{"formula": "CaNi3ZnAl", "sg": "P2/m", "xc": "BEEF-vdW", "volume [Å³/atom]": 15.5}
{"formula": "Sr₂CAs₂ClBr", "sg": "Cm, #8", "xc": "DFT (r2SCAN)", "remark": "doubtful", "mean electron mass [m_e]": 2.61}
{"formula": "tellurium dioxide (TeO₂)", "sg": "C2, #5", "case": "ε_biax = +1.5% in the (100) plane", "xc": "DFT (PBEsol)", "remark": "doubtful: it relaxed to a cell whose proportions differ from the given one's by over 8%", "energy relative to the unstrained cell [meV/atom]": 1.400, "mean in-plane stress, positive in tension [GPa]": 0.969}
{"formula": "TaNaAs₂", "sg": "I-42d, #122", "xc": "DFT (PBEsol)", "remark": "without LO-TO splitting", "top optical phonon [cm-1]": 278}
{"formula": "WBaS₄", "sg": "I4₁/a, #88", "xc": "DFT (PBEsol)", "remark": "without LO-TO splitting", "top optical phonon [cm-1]": 479}
{"formula": "rock-salt magnesium selenide", "sg": "Fm-3m, #225", "case": "uniaxially strained by +2.4% along [001]", "xc": "PET-OMAD-S (machine-learned potential)", "volume [Å³/atom]": 20.5}
{"formula": "CuBiO₄", "sg": "Cmmm, #65", "case": "ε_biax = -0.5% in the (001) plane", "xc": "SCAN", "density of states within about 0.2 eV of the Fermi level [states/eV per atom]": 0.374}
{"formula": "WCr₂", "sg": "Fmmm, #69", "xc": "WC", "volume [Å³/atom]": 12.9}
{"formula": "ThCs₂Cl₄I₂", "sg": "C2/m, #12", "xc": "SevenNet-0+D3(BJ) (machine-learned potential)", "highest zone-centre vibration of the computed cell [cm⁻¹]": 283.5}
{"formula": "Pt3S", "sg": "Cmcm", "xc": "hybrid DFT (HSE06)", "density of states within about 0.2 eV of the Fermi level [states/eV per atom]": 0.381}
{"formula": "C54 titanium disilicide", "xc": "DFT (r2SCAN)", "density of states within about 0.2 eV of the Fermi level [states/eV per atom]": 0.345}
{"formula": "antiperovskite Y₃SnC", "xc": "hybrid DFT (HSE06)", "computed band gap [eV]": 0.00}
{"formula": "In₂AgPSe₂", "sg": "I-4m2, #119", "case": "ε_biax = -1% in the (001) plane", "xc": "DFT (PBEsol)", "lowest optical phonon at the zone centre (negative if imaginary) [cm⁻¹]": 30.17}
{"formula": "OsFrF₆", "sg": "R-3m, #166", "xc": "optB86b-vdW+SOC", "net moment [μB/atom]": 0.35}
{"formula": "cadmium gallium selenide (CdGa₂Se₄)", "sg": "P-42m, #111", "xc": "PET-OMat-S (machine-learned potential)", "remark": "without LO-TO splitting", "top optical phonon [cm-1]": 255, "measured": "CdGa2Se4 (I-4): highest zone-centre phonon 257 cm⁻¹ (single crystal, room-temperature Raman)"}
{"formula": "Na₂KP", "sg": "Pmmn, #59", "case": "ε_biax = +0.75% in the (001) plane", "xc": "DFT (r2SCAN)", "remark": "without LO-TO splitting", "top optical phonon [cm-1]": 234}
{"formula": "RhIr₃Mo₄", "sg": "I4/mmm, #139", "xc": "DFT (PBEsol)", "volume [Å³/atom]": 14.5}
{"formula": "TlCaO₆I", "sg": "P312, #149", "xc": "GAM", "remark": "without LO-TO splitting", "top optical phonon [cm-1]": 670}
{"formula": "SnCu₃", "sg": "P6₃/mmc, #194", "case": "ε_biax = -2% in the (0001) plane", "xc": "hybrid DFT (HSE06)", "mean in-plane stress, positive in tension [GPa]": -3.786}
{"formula": "Zn₂PtGe", "sg": "P6₃/mmc, #194", "xc": "DFT (r2SCAN)", "density [g/cm³]": 10.42, "mean distance to the nearest neighbour [Å]": 2.541, "lattice constant a [Å]": 4.292, "lattice constant c [Å]": 7.960, "mean distance from the Ge site to its 3 nearest neighbours [Å]": 2.478}
{"formula": "Sn₃Co₂Mn", "sg": "Cmmm, #65", "case": "ε_biax = -1% in the (100) plane", "xc": "PET-OMat-S (machine-learned potential)", "remark": "without LO-TO splitting", "top optical phonon [cm-1]": 261}
{"formula": "AlGaSc₂N₄", "sg": "P4/mmm, #123", "xc": "DFT (PBEsol)", "energy of formation [eV/atom]": -1.31}
{"formula": "Na4SeS", "sg": "Pmmn", "case": "2 + 2 superlattice", "xc": "DFT (PBEsol)", "static permittivity": 7.0}
{"formula": "Al₂GaB₂N₅", "sg": "Cm, #8", "xc": "MACE-MPA-0 (machine-learned potential)", "volume [Å³/atom]": 8.7}
{"formula": "Pt₈NiFe", "sg": "P2/m, #10", "xc": "optB86b-vdW", "density of states within about 0.4 eV of the Fermi level [states/eV per atom]": 1.217, "spin polarisation near the Fermi level [%]": -10.54, "largest spin moment on one atom [μB]": 3.003}
{"formula": "FeC₂N₂S₂", "sg": "C2/m, #12", "xc": "DFT-LDA", "remark": "not the ground state", "net moment [μB/atom]": 0.57}
{"formula": "InTa3B8", "sg": "P6/mmm", "xc": "HISS+SOC", "density of states within about 0.4 eV of the Fermi level [states/eV per atom]": 0.225}
{"formula": "ordered BaTe₁.₅S₀.₅", "sg": "P1, #1", "xc": "DFT (PBEsol)", "elastic Debye temperature [K]": 135.0}
{"formula": "V₂ZrC", "sg": "P6₃/mmc, #194", "xc": "optB88-vdW", "density of states within about 0.2 eV of the Fermi level [states/eV per atom]": 1.344}
{"formula": "TaZr₂CN", "sg": "C2, #5", "xc": "DFT (PBEsol)", "density of states within about 0.2 eV of the Fermi level [states/eV per atom]": 0.338, "shear modulus (Hill average) [GPa]": 136.6, "Young's modulus (Hill average) [GPa]": 342.5, "Poisson's ratio (Hill average)": 0.253, "longitudinal speed of sound in a polycrystal [km/s]": 6.626, "transverse speed of sound in a polycrystal [km/s]": 3.808}
{"formula": "Zn₄Cd₂MgO₇", "sg": "Cm, #8", "case": "ε_biax = -1% in the (001) plane", "xc": "PBE0", "computed smallest direct gap [eV]": 3.146, "energy relative to the unstrained cell [meV/atom]": 1.651, "mean in-plane stress, positive in tension [GPa]": -2.504}
{"formula": "ZnMg₃S₂Te₂", "sg": "Pmm2, #25", "xc": "PET-MAD-S 1.6 (machine-learned potential)", "shear modulus (Hill average) [GPa]": 19.77, "Young's modulus (Hill average) [GPa]": 52.03, "Poisson's ratio (Hill average)": 0.316, "longitudinal speed of sound in a polycrystal [km/s]": 4.545, "transverse speed of sound in a polycrystal [km/s]": 2.357, "elastic Debye temperature [K]": 262.8}